Calculated properties

We ran HSE06 on Cs3Ag3As2 (#166) and found that its calculated band gap Eg is 2.01 eV.
We ran HSE06 on Mg3N2 (#224) and found that its calculated band gap Eg is 2.21 eV. Measurements on Mg3N2 (Ia-3) find a band gap of 2.8 eV.
We ran r²SCAN+rVV10 on chalcopyrite ZnSnAs2 and found that its calculated band gap Eg is 0.35 eV. As measured, it has a band gap of 0.67 eV.
We ran HSE06 on Ti2Si2O7 (C2/m) and found that its calculated band gap Eg is 3.19 eV.